Calculations on AgCu₃Co₂Sn₂ (Amm2, No. 38) with MACE-MPA-0 (machine-learned potential) yield a minimum optical phonon frequency ω_min at the Γ point (imaginary modes negative) of 39.60 cm^-1.
Calculations on ordered Ge₀.₅Si₂.₅N₄ (I-4, No. 82) (ε_biax = +1% in the (110) plane) with r²SCAN yield an atomic volume of 10.0 Å³ per atom.
With GGA-PBEsol, we obtain for Al₂AsBi (R3m, No. 160) (in the unit cell of Al₂AsSb) a minimum optical phonon frequency ω_min at the Γ point (imaginary modes negative) of 38.39 cm^-1.
Calculations on Mg2ZnSTe2 (P3m1) with PET-OMat-S (machine-learned potential) yield a c44 of 11.97 GPa, a Poisson's ratio (Voigt–Reuss–Hill average) of 0.347, a polycrystalline P-wave velocity of 3.868 km s⁻¹, an isotropic aggregate V_S of 1.872 km s⁻¹ and a Debye temperature derived from elastic moduli of 203.2 K.
With MS2, we obtain for CeMg (Pm-3m) (+2.4% uniaxial strain along [001]) (remark: without LO-TO splitting) a top zone-centre optical mode of 228 cm^-1.
Calculations on W₂VN₃ (P-6, No. 174) with optB88-vdW (remark: doubtful: it includes the strain energy of another functional's geometry) yield a formation energy from the elements of -0.79 eV/atom.
With GGA-PBE, we obtain for B20 CoSi a Voigt–Reuss–Hill shear modulus of 117.0 GPa, a Hill Young's modulus E_H of 298.0 GPa, a c11 of 368.0 GPa, a c44 of 120.9 GPa, an isotropic aggregate V_S of 4.193 km s⁻¹ and a Debye temperature derived from elastic moduli of 627.6 K. As measured, CoSi (P213) has a C11 of 345.3 GPa (single crystal, 300 K), a C44 of 115.9 GPa (single crystal, 300 K) and a Debye temperature of 625 K (B20, from elastic constants).
With GGA-PBE, we obtain for CaCO₃ (Pnma, No. 62) a formation energy from the elements of -2.29 eV/atom. As measured, it has a formation enthalpy of -1207.1 kJ/mol, or -2.5022 eV/atom (aragonite).
With SCAN, we obtain for ordered Sn₀.₅Si₁.₅GeC (Amm2, No. 38) an atomic volume of 16.4 Å³ per atom.
Calculations on MoTiS₄ (P-3m1, No. 164) (ε_biax = -1.5% in the (0001) plane) with PBE+D3(BJ) (remark: doubtful: the average over energy may be far from the value at the Fermi level itself, and can even change the other way) yield a density of electronic states g(E) within roughly 0.4 eV on either side of the Fermi level of 0.192 states/eV per atom.
With PET-OMAD-S (machine-learned potential), we obtain for NbAgSi₂ (P4/nmm, No. 129) a Voigt–Reuss–Hill shear modulus of 67.09 GPa, a Hill Young's modulus E_H of 175.1 GPa, a c11 of 226.9 GPa, a c12 of 165.9 GPa, a c13 of 96.84 GPa and a c33 of 197.3 GPa.
Calculations on Zr2Fe (I4/mcm) (+1.12% shear strain between [001] and [110]) with r²SCAN yield a density of electronic states g(E) within roughly 0.2 eV on either side of the Fermi level of 0.870 states/eV per atom, a strain energy E_s of 0.196 meV atom⁻¹ and a shear stress of 0.294 GPa.
With PET-OMat-S (machine-learned potential), we obtain for Pd₃Nb₂S₈ (Pbam, No. 55) (remark: without LO-TO splitting) a top zone-centre optical mode of 378 cm^-1.
Calculations on Ca₄PBiO (I4mm, No. 107) (ε_biax = +1% in the (100) plane) with PET-MAD-S 1.6 (machine-learned potential) yield a minimum optical phonon frequency ω_min at the Γ point (imaginary modes negative) of 79.47 cm^-1.
With GGA-PBEsol, we obtain for MgCuZnO₃ (P3m1, No. 156) (in the unit cell of MgCdZnO₃) a theoretical band gap of 0.00 eV.
Calculations on PbSrTi₂O₆ (I-42m, No. 121) with GGA-PBE yield a minimum optical phonon frequency ω_min at the Γ point (imaginary modes negative) of -169.7 cm^-1.
Calculations on tetragonal SrRuO₃ (I4/mcm, No. 140) (ε_biax = -0.5% in the (001) plane) with GGA-PBEsol yield a strain along the (001) plane normal of 0.421 %.
With SevenNet-l3i5 (machine-learned potential), we obtain for RuCoAl₂ (P4/mmm, No. 123) a formation energy from the elements of -0.66 eV/atom.
With rev-vdW-DF2, we obtain for NbW₂ (P-3m1, No. 164) a density of electronic states g(E) within roughly 0.2 eV on either side of the Fermi level of 0.450 states/eV per atom and a mean Fermi velocity ⟨v_F⟩ of 8.271 10⁵ m/s.
Calculations on ordered PbSe₀.₅Te₀.₅ (P-4m2, No. 115) with PET-OMat-S (machine-learned potential) yield an atomic volume of 44.9 Å³ per atom.
With HSE06, we obtain for MnGeS₂ (C2/m, No. 12) (ε_biax = -1% in the (001) plane) a largest local spin magnetic moment μ_spin of 4.447 μB.
With GGA-PBE, we obtain for a 2D form of SnSc₂Se₄ a theoretical band gap of 0.44 eV.
Calculations on NaCl-type SnSb with PBE+D3(BJ) yield a density of electronic states g(E) within roughly 0.2 eV on either side of the Fermi level of 0.431 states/eV per atom and a mean Fermi velocity ⟨v_F⟩ of 13.66 10⁵ m/s.
Calculations on body-centered cubic Nb with vdW-DF-cx yield a bulk modulus K of 186 GPa. In experiments on it, the bulk modulus is 170 GPa (bcc).